Calculated properties

formula  space group  system  method  remark  result  measured
La2PdZn  P4/mmm  -  BLYP  -  density of states within about 0.2 eV of the Fermi level 1.057 states/eV per atom; mean Fermi velocity 3.553 10⁵ m/s  -
Mn₆Fe₃GeSi₂  P3̄m1  -0.75% biaxial strain in the (0001) plane  LAK  -  density of states within about 0.4 eV of the Fermi level 0.465 states/eV per atom; spin polarisation near the Fermi level 7.90 %; largest spin moment on one atom 2.924 μB  -
GaTlMg₂  F4̄3m  -  PBEsol+D3  -  density of states within about 0.2 eV of the Fermi level 0.391 states/eV per atom  -
CuLi₂TeS₃I  Cm  -  PET-MAD-S 1.6 (machine-learned potential)  -  shear modulus (Hill average) 9.61 GPa; Young's modulus (Hill average) 26.00 GPa  -
CoPdNi  P-3m1  -  GGA-PBE  doubtful: it includes the strain energy of another functional's geometry  formation energy 0.11 eV per atom  -
NiPd₂PtGe₄  Pm  -0.5% biaxial strain in the (001) plane  GGA-PBE  -  density of states within about 0.2 eV of the Fermi level 0.326 states/eV per atom; energy relative to the unstrained cell 0.442 meV/atom; mean in-plane stress, positive in tension -0.900 GPa  -
CuCoGeSi  Pm  +0.8% uniaxial strain along [010]  GGA-PBE  -  density of states within about 0.2 eV of the Fermi level 0.349 states/eV per atom; energy relative to the unstrained cell 0.234 meV/atom; uniaxial stress, positive in tension 0.451 GPa  -
Cs2Pb2Br3I3  Pmm2  -  GGA-PBE  -  formation energy -1.26 eV per atom  -
AuTlSe2  I-4m2  -0.5% biaxial strain in the (001) plane  r²SCAN  -  density of states within about 0.2 eV of the Fermi level 0.723 states/eV per atom; mean Fermi velocity 4.008 10⁵ m/s; energy relative to the unstrained cell 0.136 meV/atom; mean in-plane stress, positive in tension -0.167 GPa  -
TiZnLa₂O₆  R3̄  -2% biaxial strain in the (0001) plane  GGA-PBEsol  -  hole mass (harmonic mean over directions) 0.836 m_e; energy relative to the unstrained cell 10.82 meV/atom; mean in-plane stress, positive in tension -6.998 GPa  -
alpha-Ga₂O₃  -  +1.6% biaxial strain in the (0001) plane  r2SCAN+D3(BJ)  -  electron effective mass 0.24 electron masses  Ga2O3 (alpha (corundum, rhombohedral), R-3c): electron mass = 0.297 m_e (film, in the basal plane, infrared ellipsometry)
ordered Mg₀.₅Cd₀.₂₅Hg₀.₂₅Te  Cm  +0.75% biaxial strain in the (001) plane  RPBE  -  hole mass (harmonic mean over directions) 0.255 m_e; energy relative to the unstrained cell 0.537 meV/atom; mean in-plane stress, positive in tension 0.300 GPa  -
InCu  P4/mmm  started as Cmmm  LDA  -  density of states within about 0.2 eV of the Fermi level 0.356 states/eV per atom  -
ordered Si₀.₅Ge₀.₅  P6̄m2  -  GW (G₀W₀@PBE)  -  calculated smallest direct gap 0.991 eV  -
ordered In₀.₅Ga₀.₅N  R3m  -3.6% biaxial strain in the (0001) plane  GGA-PBE  -  energy relative to the unstrained cell 35.46 meV/atom; mean in-plane stress, positive in tension -11.85 GPa  -
ordered ScIn₀.₅Ga₀.₅O₃  R3  -  HSE  -  calculated band gap 4.96 eV  -
AlScO₃  R32  -  HSEsol  -  calculated smallest direct gap 6.304 eV  -
Ga₃P₂As  Cc  -1% biaxial strain in the (001) plane  GGA-PBEsol  -  volume 20.6 Å³ per atom  -
In₅AlN₆  Amm2  at 1 GPa  rev-vdW-DF2  -  volume 15.3 Å³ per atom  -
NbHfC₂  P4/mmm  on the lattice of TaNbC2  GGA-PBEsol  -  calculated band gap 0.00 eV  -
VTiO₃  R3c  +1% biaxial strain in the (10-10) plane  PET-OMat-S+D3(BJ) (machine-learned potential)  -  volume 10.8 Å³ per atom  -
FeSi-type MnSi  -  +2% uniaxial strain along [110]  GGA-PBE  -  density 5.872 g/cm³; mean distance to the nearest neighbour 2.294 Å; shortest distance from Si to its first shell of neighbours 2.281 Å; longest distance from Si to its first shell of neighbours 2.855 Å; mean transverse strain -0.432 %  unstrained MnSi (cubic, P213): density = 5.85 g/cm³ (theoretical density)
HfTi3Si4  Pmm2  -  PET-OMAD-S (machine-learned potential)  -  volume 15.1 Å³ per atom  -
Rh₃Hf  Pm3̄m  -  GGA-PBE  -  volume 15.4 Å³ per atom  volume = 14.96 Å³/atom (diffraction)